DFT results

[DFT-r2SCAN] Br1 Na1 O2 in #15 (remark: without LO-TO splitting): maximum zone-center phonon frequency (no LO-TO splitting) = 710 1/cm
[DFT-r2SCAN] N1 S1 Ta1 in #166 (remark: without LO-TO splitting): maximum zone-center phonon frequency (no LO-TO splitting) = 632 1/cm
[r2SCAN+rVV10] cesium potassium uranium oxide (Cs2K8U5O20) in #87 (remark: without LO-TO splitting): maximum zone-center phonon frequency (no LO-TO splitting) = 803 1/cm
[DFT-r2SCAN] calcium lead fluoride (CaPb2F6) in #71 (remark: without LO-TO splitting): maximum zone-center phonon frequency (no LO-TO splitting) = 340 1/cm
[DFT-r2SCAN] barium silver sulfide (BaAg2S2) in #164 (remark: without LO-TO splitting): maximum zone-center phonon frequency (no LO-TO splitting) = 255 1/cm
[DFT-PBEsol] Bi2HgSe2Cl4 in C2/m (remark: without LO-TO splitting): maximum zone-center phonon frequency (no LO-TO splitting) = 247 1/cm
[DFT-r2SCAN] Al2O3 in Pna21 (remark: without LO-TO splitting): maximum zone-center phonon frequency (no LO-TO splitting) = 920 1/cm [measured: Al2O3 (corundum, R-3c): highest zone-centre phonon 751 cm⁻¹ (ceramic, Raman backscattering)]
[DFT-r2SCAN] barium bismuth oxide (Ba2Bi2O5) in #14 (remark: without LO-TO splitting): maximum zone-center phonon frequency (no LO-TO splitting) = 596 1/cm
[DFT-r2SCAN] Be1 K2 O4 Si1 in #82 (remark: without LO-TO splitting): maximum zone-center phonon frequency (no LO-TO splitting) = 949 1/cm
[DFT-HSE06] kyawthuite (BiSbO4) in #15 (remark: without LO-TO splitting): maximum zone-center phonon frequency (no LO-TO splitting) = 801 1/cm [measured: highest zone-centre phonon 783 cm⁻¹ (powder, Raman)]
[DFT-r2SCAN] vanadium oxide (V2O5) in #115 (remark: without LO-TO splitting): maximum zone-center phonon frequency (no LO-TO splitting) = 1010 1/cm [measured: V2O5 (Pmmn): highest zone-centre phonon 992 cm⁻¹ (Raman spectroscopy)]
[r2SCAN+rVV10] mercury platinum sulfide (HgPt4S5) in #15 (remark: without LO-TO splitting): maximum zone-center phonon frequency (no LO-TO splitting) = 462 1/cm